DFT results

## ZrPtNi$_{2}$Si$_{4}$ (Pm)
PBE results
remark: doubtful: it includes the strain energy of another functional's geometry
formation enthalpy: -0.45 eV atom⁻¹

## GaBN$_{2}$ (Pmm2)
r2SCAN results
electron band mass: 0.47 m0

## TiTaCoAl$_{3}$ (Amm2), +2.25% biaxial strain parallel to (010), zero out-of-plane strain
vdW-DF-cx results
computed VBM–CBM gap: 0.00 eV

## h-BN
rev-vdW-DF2 results
elastic modulus C$_{33}$: 36.22 GPa
elastic modulus C$_{44}$: 3.82 GPa
Voigt-Reuss-Hill Poisson ratio ν$_{VRH}$: 0.226
lab value: C33 27 GPa (hexagonal layered, inelastic x-ray scattering), C44 7.7 GPa (hexagonal layered, inelastic x-ray scattering), Poisson's ratio 0.3 (hexagonal (h-BN))

## CrNi$_{4}$ (I4/m)
SevenNet-0 (machine-learned potential) results
bulk modulus B$_{0}$: 191 GPa

## Ni$_{4}$N (P$\bar{4}$3m), -1% equibiaxial strain in (001)
PBEsol results
density ρ: 8.018 g cm⁻³
average nearest-neighbor distance ⟨d$_{NN}$⟩: 1.735 Å
shortest N nearest-neighbour distance: 1.735 Å
longest N–neighbour distance in the first coordination sphere: 1.735 Å
relative change in the (001) interplanar spacing: 1.921 %

## ordered Hf$_{0.25}$Zr$_{0.75}$O$_{2}$ (P$\bar{4}$m2), -3% equibiaxial strain in (001)
PBEsol results
V/N: 10.5 Å^3/atom

## t-ZrO$_{2}$, +1% uniaxial deformation along [110]
LDA results
remark: doubtful
harmonic mean of the directional hole effective masses: 1.493 m0

## AlTaO$_{4}$ (Cmc2$_{1}$), +0.75% equibiaxial strain in (001)
PBEsol results
remark: doubtful
harmonic mean of the directional hole effective masses: 1.175 m0

## VTa$_{2}$NbS$_{8}$ (Pmmm), -3% biaxial strain parallel to (001), zero out-of-plane strain
PBEsol results
electronic density of states near the Fermi level (within about 0.4 eV): 0.554 states/eV per atom
spin polarization around the Fermi energy: 2.57 %
maximum site-projected spin moment: 0.127 μB
average in-plane normal stress (+ tensile, − compressive): -10.64 GPa

## Heusler MgNi$_{2}$In (Fm$\bar{3}$m), -1.5% equibiaxial strain in (001)
AM05 results
electronic density of states at the Fermi level N(E$_{F}$): 0.574 states/eV per atom
avg. Fermi velocity v$_{F}$: 6.022 10⁵ m/s
strain energy E$_{s}$: 1.462 meV atom⁻¹
average in-plane normal stress (+ tensile, − compressive): -1.131 GPa

## Ti$_{3}$MoAl$_{8}$ (Imm2), -1.5% equibiaxial strain in (001)
r2SCAN results
V/N: 15.2 Å^3/atom

## BaPd$_{2}$CSe (P4mm)
PBE results
electronic density of states near the Fermi level (within about 0.2 eV): 0.360 states/eV per atom

## ordered TaAs$_{0.5}$P$_{0.5}$ (Imm2), -0.5% uniaxial deformation along [010]
PBE results
longest Ta–neighbour distance in the first coordination sphere: 2.623 Å
strain averaged over the two transverse directions: 0.185 %

## VSe (Cmcm)
optB86b-vdW+U results
maximum site-projected spin moment: 2.605 μB

## Ta2Mo4CN5 (P3m1), -2% biaxial strain in the (0001) plane
PBEsol results
electronic density of states near the Fermi level (within about 0.4 eV): 0.374 states/eV per atom